First-principles data

formula & space group & system & method & result & measured \\
\hline
CsK$_{2}$ScV$_{2}$O$_{8}$ & P-3m1 & -1% uniaxial strain along [11-20] & PBE & energy difference ΔE with respect to the unstrained lattice 0.627 meV atom⁻¹; uniaxial normal stress (compression negative) -1.071 GPa & - \\
LiGaAsCl & I2$_{1}$2$_{1}$2$_{1}$ & - & PBE & unit cell dimension a 5.960 Å; b 6.014 Å; lattice parameter c 10.53 Å; mass per unit volume 3.290 g cm⁻³; average nearest-neighbor distance 2.423 Å; minimum first-shell distance around Ga 2.391 Å & - \\
W$_{4}$S$_{5}$Se$_{3}$ & P1 & - & GFN1-xTB (tight binding) & energy measured from that of the Cm ordering with an unlike-pair fraction of 45% -1.770 meV atom⁻¹ & - \\
CrSi2 & P6422 & - & HSE06 & calculated E$_{gap}$ 1.40 eV & band gap 0.4 eV (hexagonal C40, quoted from earlier experiments) \\
VSi$_{5}$C$_{6}$ & P-4m2 & at 10 GPa & GFN1-xTB (tight binding) & electronic density of states near the Fermi level (within about 0.4 eV) 0.368 states/eV per atom & - \\
Hf$_{5}$AlSiC$_{3}$ & R3m & +2% biaxial strain in the (0001) plane & r2SCAN & electronic density of states near the Fermi level (within about 0.2 eV) 0.299 states/eV per atom & - \\
MoS2 & - & sheet, +0.5% uniaxial strain along a shortest lattice vector & PBE & electron affinity 4.28 eV & - \\
SnGeSi$_{6}$ & R3m & +1.2% biaxial strain in the (0001) plane & SevenNet-0 (machine-learned potential) & energy difference ΔE with respect to the unstrained lattice 2.759 meV atom⁻¹; ⟨σ$_{∥}$⟩ (tension positive) 1.624 GPa & - \\
Al$_{2}$PAs & P-4m2 & - & r2SCAN & θ$_{D}$ from the mean sound velocity 470.9 K & - \\
Ga3P2N & Cmc21 & +2.4% uniaxial strain along [001] & LDA & m$_{e}$* 0.12 m0 & - \\
thallium tetrafluoroaluminate & I4/mcm & - & PET-OMat-S (machine-learned potential) & mean atomic volume 14.6 Å3/atom & volume 14.11 Å³/atom (diffraction) \\
YAl$_{3}$O$_{6}$ & R3 & -3.6% uniaxial strain along [0001], other dimensions held & LDA & energy difference ΔE with respect to the unstrained lattice 13.28 meV atom⁻¹; uniaxial normal stress (compression negative) -13.09 GPa & - \\